Relaxed structures from a DFT study of Ge on Zn's site in ZnSe (F-43m); neutral

They can include metastable forms, forms that only their symmetry keeps from distorting, and reference structures, such as a clean host or a free molecule. Many lattices were held, and may come from another functional.

A supercell with the defect (1 Ge, 32 Se and 31 Zn atoms), relaxed in r2SCAN:
64
Lattice="0 11.3337 0 -11.3337 0 0 0 0 11.3337" pbc="T T T"
Zn -2.872 2.867 0.003
Zn -5.667 5.662 0
Zn 0 5.662 0
Zn -8.462 8.456 0.004
Zn -5.667 11.329 0
Ge 0.001 11.33 0.001
Se -4.251 1.412 1.418
Se -1.418 4.245 1.418
Se -7.063 4.265 1.426
Se -9.916 7.076 1.419
Se -4.269 7.058 1.426
Se -7.082 9.91 1.418
Se -9.792 1.535 1.542
Se -1.54 9.789 1.539
Zn -5.665 2.83 2.836
Zn -8.498 5.662 2.836
Zn -2.836 5.659 2.836
Zn -5.668 8.492 2.836
Zn -0.003 2.867 2.873
Zn -11.331 8.456 2.872
Zn -8.462 11.323 2.873
Zn -2.872 11.331 2.872
Se -7.064 1.42 4.27
Se -1.418 1.412 4.251
Se -4.251 4.245 4.251
Se -9.908 4.265 4.271
Se -7.083 7.077 4.251
Se -1.426 7.057 4.27
Se -9.916 9.91 4.252
Se -4.27 9.902 4.271
Zn -8.498 2.83 5.669
Zn -2.836 2.83 5.665
Zn -5.667 5.662 5.667
Zn 0 5.662 5.667
Zn -8.499 8.492 5.665
Zn -2.836 8.492 5.669
Zn -5.667 11.328 5.667
Zn 0 11.329 5.667
Se -9.916 1.412 7.083
Se -4.27 1.42 7.064
Se -7.083 4.244 7.083
Se -1.426 4.264 7.063
Se -9.908 7.057 7.064
Se -4.251 7.077 7.084
Se -7.064 9.901 7.064
Se -1.418 9.91 7.082
Zn -5.668 2.83 8.498
Zn -11.331 2.867 8.462
Zn -8.498 5.658 8.498
Zn -2.836 5.662 8.498
Zn -5.665 8.492 8.499
Zn -0.004 8.456 8.462
Zn -8.462 11.331 8.461
Zn -2.873 11.323 8.461
Se -1.541 1.533 9.794
Se -9.794 9.788 9.794
Se -7.083 1.412 9.916
Se -9.916 4.245 9.916
Se -4.271 4.264 9.908
Se -7.064 7.057 9.908
Se -1.418 7.076 9.916
Se -4.252 9.91 9.916
Zn -8.461 2.867 11.331
Zn -2.872 8.456 11.33

A supercell with the defect (1 Ge, 108 Se and 107 Zn atoms), relaxed in r2SCAN:
216
Lattice="0 17.0006 0 -17.0006 0 0 0 0 17.0006" pbc="T T T"
Zn -11.332 0 0
Zn -5.669 0 0
Ge 0 0 0
Zn -8.5 2.835 0
Zn -14.121 2.88 -0.001
Zn -2.88 2.88 0.001
Zn -5.686 5.685 0.003
Zn 0 5.668 0
Zn -14.166 8.5 0
Zn -8.5 8.5 0
Zn -2.835 8.5 0
Zn -11.315 11.315 0.003
Zn 0 11.332 0
Zn -14.121 14.12 0.001
Zn -2.88 14.12 -0.001
Zn -8.5 14.166 0
Se -9.917 1.417 1.417
Se -4.252 1.419 1.419
Se -12.717 4.284 1.425
Se -7.087 4.253 1.418
Se -1.419 4.252 1.419
Se -15.583 7.084 1.417
Se -9.909 7.092 1.421
Se -4.253 7.087 1.418
Se -12.748 9.914 1.418
Se -7.092 9.909 1.421
Se -1.417 9.917 1.417
Se -15.582 12.748 1.419
Se -9.914 12.748 1.418
Se -4.283 12.717 1.425
Se -12.748 15.582 1.419
Se -7.084 15.583 1.417
Se -15.456 1.545 1.545
Se -1.545 15.456 1.545
Zn -8.5 0 2.835
Zn -11.325 2.838 2.838
Zn -5.671 2.835 2.835
Zn -14.162 5.675 2.838
Zn -8.499 5.669 2.836
Zn -2.835 5.671 2.835
Zn -11.331 8.501 2.836
Zn -5.67 8.499 2.836
Zn 0 8.5 2.835
Zn -14.165 11.33 2.835
Zn -8.501 11.331 2.836
Zn -2.838 11.325 2.838
Zn -11.33 14.165 2.835
Zn -5.676 14.162 2.838
Zn -14.121 -0.001 2.88
Zn -2.88 0.001 2.88
Zn -0.001 2.88 2.88
Zn 0.001 14.12 2.88
Se -12.717 1.426 4.283
Se -7.087 1.419 4.253
Se -1.419 1.419 4.252
Se -15.575 4.284 4.283
Se -9.912 4.255 4.255
Se -4.251 4.251 4.251
Se -12.745 7.089 4.255
Se -7.084 7.084 4.253
Se -1.418 7.087 4.253
Se -15.582 9.914 4.253
Se -9.917 9.917 4.253
Se -4.255 9.912 4.255
Se -12.75 12.75 4.251
Se -7.089 12.745 4.255
Se -1.425 12.717 4.283
Se -15.582 15.582 4.252
Se -9.914 15.582 4.253
Se -4.283 15.575 4.283
Zn -5.686 0.003 5.686
Zn 0 0 5.669
Zn -14.162 2.838 5.676
Zn -8.499 2.836 5.67
Zn -2.835 2.835 5.671
Zn -11.332 5.669 5.669
Zn -5.667 5.667 5.667
Zn -0.003 5.685 5.686
Zn -14.164 8.501 5.67
Zn -8.5 8.5 5.669
Zn -2.836 8.499 5.67
Zn -16.998 11.315 5.686
Zn -11.333 11.333 5.667
Zn -5.669 11.332 5.669
Zn -14.165 14.165 5.671
Zn -8.501 14.164 5.67
Zn -2.838 14.162 5.676
Zn -11.315 16.997 5.686
Se -15.583 1.417 7.084
Se -9.909 1.422 7.092
Se -4.253 1.419 7.087
Se -12.745 4.255 7.089
Se -7.084 4.253 7.084
Se -1.418 4.253 7.087
Se -15.579 7.092 7.092
Se -9.916 7.085 7.085
Se -4.253 7.084 7.084
Se -12.747 9.917 7.084
Se -7.085 9.916 7.085
Se -1.421 9.909 7.092
Se -15.582 12.748 7.087
Se -9.917 12.748 7.084
Se -4.255 12.745 7.089
Se -12.748 15.582 7.087
Se -7.092 15.579 7.092
Se -1.417 15.583 7.084
Zn -14.166 0 8.5
Zn -8.5 0 8.5
Zn -2.835 0 8.5
Zn -11.331 2.836 8.501
Zn -5.67 2.836 8.499
Zn 0 2.835 8.5
Zn -14.164 5.669 8.501
Zn -8.5 5.668 8.5
Zn -2.836 5.669 8.499
Zn -11.332 8.5 8.5
Zn -5.669 8.5 8.5
Zn 0 8.5 8.5
Zn -14.164 11.331 8.499
Zn -8.5 11.332 8.5
Zn -2.836 11.331 8.501
Zn -11.331 14.164 8.499
Zn -5.67 14.164 8.501
Zn 0 14.166 8.5
Se -12.748 1.419 9.914
Se -7.092 1.422 9.909
Se -1.417 1.417 9.917
Se -15.582 4.253 9.914
Se -9.917 4.253 9.917
Se -4.255 4.255 9.912
Se -12.747 7.084 9.917
Se -7.085 7.085 9.916
Se -1.421 7.092 9.909
Se -15.579 9.909 9.909
Se -9.916 9.916 9.916
Se -4.253 9.917 9.917
Se -12.745 12.745 9.912
Se -7.084 12.748 9.917
Se -1.418 12.748 9.914
Se -15.583 15.583 9.917
Se -9.909 15.579 9.909
Se -4.253 15.582 9.914
Zn -11.315 0.003 11.315
Zn 0 0 11.332
Zn -14.165 2.835 11.33
Zn -8.501 2.836 11.331
Zn -2.838 2.838 11.325
Zn -16.998 5.685 11.315
Zn -11.333 5.667 11.333
Zn -5.669 5.669 11.332
Zn -14.164 8.499 11.331
Zn -8.5 8.5 11.332
Zn -2.836 8.501 11.331
Zn -11.332 11.332 11.332
Zn -5.667 11.333 11.333
Zn -0.003 11.315 11.315
Zn -14.162 14.162 11.325
Zn -8.499 14.164 11.331
Zn -2.835 14.165 11.33
Zn -5.686 16.997 11.315
Se -15.582 1.419 12.748
Se -9.914 1.419 12.748
Se -4.283 1.426 12.717
Se -12.75 4.251 12.75
Se -7.089 4.255 12.745
Se -1.425 4.284 12.717
Se -15.582 7.087 12.748
Se -9.917 7.084 12.747
Se -4.255 7.089 12.745
Se -12.745 9.912 12.745
Se -7.084 9.917 12.747
Se -1.418 9.914 12.748
Se -15.575 12.717 12.717
Se -9.912 12.745 12.745
Se -4.251 12.75 12.75
Se -12.717 15.575 12.717
Se -7.087 15.582 12.748
Se -1.419 15.582 12.748
Zn -14.121 0.001 14.121
Zn -2.88 -0.001 14.121
Zn 0.001 2.88 14.121
Zn -0.001 14.12 14.121
Zn -8.5 0 14.166
Zn -11.33 2.835 14.165
Zn -5.676 2.838 14.162
Zn -14.165 5.671 14.165
Zn -8.501 5.669 14.164
Zn -2.838 5.675 14.162
Zn -11.331 8.499 14.164
Zn -5.67 8.501 14.164
Zn 0 8.5 14.166
Zn -14.162 11.325 14.162
Zn -8.499 11.331 14.164
Zn -2.835 11.33 14.165
Zn -11.325 14.162 14.162
Zn -5.671 14.165 14.165
Se -1.545 1.545 15.456
Se -15.456 15.456 15.456
Se -12.748 1.419 15.582
Se -7.084 1.417 15.583
Se -15.582 4.252 15.582
Se -9.914 4.253 15.582
Se -4.283 4.284 15.575
Se -12.748 7.087 15.582
Se -7.092 7.092 15.579
Se -1.417 7.084 15.583
Se -15.583 9.917 15.583
Se -9.909 9.909 15.579
Se -4.253 9.914 15.582
Se -12.717 12.717 15.575
Se -7.087 12.748 15.582
Se -1.419 12.748 15.582
Se -9.917 15.583 15.583
Se -4.252 15.582 15.582
Zn -11.315 5.685 16.998
Zn -5.686 11.315 16.998

A supercell with the defect (1 Ge, 32 Se and 31 Zn atoms), relaxed in HSE06 with r2SCAN's correction to the forces for the k-mesh:
64
Lattice="0 11.401 0 -11.401 0 0 0 0 11.401" pbc="T T T"
Zn -5.701 0.001 0.001
Zn -2.888 2.888 0.003
Zn -5.703 5.7 0.002
Zn -0.001 5.702 0.001
Zn -8.515 8.513 0.004
Ge -0.003 11.399 0.005
Se -4.274 1.428 1.425
Se -7.105 4.296 1.434
Se -1.425 4.279 1.424
Se -9.973 7.126 1.426
Se -4.294 7.106 1.433
Se -7.122 9.976 1.425
Se -9.856 1.545 1.539
Se -1.544 9.858 1.543
Zn -2.891 0.001 2.891
Zn -5.699 2.851 2.854
Zn -0.003 2.889 2.889
Zn -8.55 5.701 2.854
Zn -2.854 5.696 2.853
Zn -5.704 8.547 2.853
Zn 0.001 8.511 2.89
Zn -8.514 11.396 2.889
Se -7.105 1.435 4.293
Se -1.425 1.428 4.274
Se -9.966 4.297 4.294
Se -4.275 4.277 4.275
Se -7.124 7.126 4.275
Se -1.433 7.106 4.294
Se -9.974 9.976 4.275
Se -4.295 9.968 4.294
Zn -0.001 0.001 5.701
Zn -8.549 2.852 5.703
Zn -2.854 2.851 5.699
Zn -5.702 5.701 5.702
Zn -0.003 5.7 5.703
Zn -8.55 8.547 5.699
Zn -2.854 8.547 5.703
Zn -5.703 11.399 5.703
Se -9.973 1.428 7.123
Se -4.293 1.435 7.105
Se -7.123 4.277 7.123
Se -1.434 4.295 7.105
Se -9.966 7.108 7.106
Se -4.275 7.126 7.124
Se -7.106 9.967 7.106
Se -1.425 9.976 7.122
Zn -8.513 0.003 8.513
Zn -11.398 2.889 8.513
Zn -5.703 2.851 8.549
Zn -8.549 5.697 8.549
Zn -2.854 5.701 8.549
Zn -0.004 8.513 8.514
Zn -2.889 11.396 8.513
Zn -5.699 8.547 8.55
Se -1.538 1.542 9.858
Se -9.859 9.864 9.858
Se -7.123 1.428 9.973
Se -9.973 4.279 9.973
Se -4.294 4.296 9.966
Se -7.106 7.107 9.966
Se -1.426 7.126 9.973
Se -4.276 9.976 9.974
Zn -8.512 2.89 11.398
Zn -2.891 8.51 11.399

A supercell with the defect (1 Ge, 32 Se and 31 Zn atoms), relaxed in PBEsol with r2SCAN's correction to the forces for the k-mesh:
64
Lattice="0 11.2805 0 -11.2805 0 0 0 0 11.2805" pbc="T T T"
Zn -2.861 2.858 0.007
Zn -5.642 5.639 0.001
Zn -0.001 5.639 0.001
Zn -8.423 8.42 0.007
Zn -5.642 11.279 0.001
Ge -0.001 11.279 0.001
Se -4.231 1.413 1.41
Se -1.41 4.234 1.41
Se -7.03 4.251 1.418
Se -9.868 7.05 1.41
Se -4.248 7.032 1.418
Se -7.047 9.871 1.41
Se -9.747 1.534 1.531
Se -1.531 9.75 1.531
Zn -5.64 2.821 2.824
Zn -8.459 5.64 2.824
Zn -2.824 5.637 2.824
Zn -5.643 8.457 2.824
Zn -2.861 0.005 2.861
Zn -0.007 2.858 2.861
Zn -11.276 8.42 2.861
Zn -8.423 11.273 2.861
Se -7.03 1.421 4.248
Se -1.41 1.413 4.231
Se -4.229 4.232 4.229
Se -9.86 4.251 4.248
Se -1.418 7.032 4.248
Se -7.048 7.051 4.229
Se -9.868 9.871 4.231
Se -4.248 9.863 4.248
Zn -8.459 2.821 5.643
Zn -2.824 2.821 5.64
Zn -5.642 5.639 5.642
Zn -0.001 5.639 5.642
Zn -8.459 8.457 5.64
Zn -2.824 8.457 5.643
Zn -5.642 11.279 5.642
Zn -0.001 11.279 5.642
Se -9.868 1.413 7.047
Se -4.248 1.421 7.03
Se -7.048 4.232 7.048
Se -1.418 4.251 7.03
Se -9.86 7.032 7.03
Se -4.229 7.051 7.048
Se -7.03 9.863 7.03
Se -1.41 9.871 7.047
Zn -8.423 0.005 8.423
Zn -11.276 2.858 8.423
Zn -0.007 8.42 8.423
Zn -2.861 11.273 8.423
Zn -5.643 2.821 8.459
Zn -8.459 5.637 8.459
Zn -2.824 5.64 8.459
Zn -5.64 8.457 8.459
Se -1.531 1.534 9.747
Se -9.747 9.75 9.747
Se -7.047 1.413 9.868
Se -9.868 4.234 9.868
Se -4.248 4.251 9.86
Se -7.03 7.032 9.86
Se -1.41 7.05 9.868
Se -4.231 9.871 9.868
Zn -8.423 2.858 11.276
Zn -2.861 8.42 11.276
